1. CaWO4 (I41/a): r2SCAN volume 13 Å³ per atom [measured: volume = 13.04 Å³/atom (298 K, diffraction)]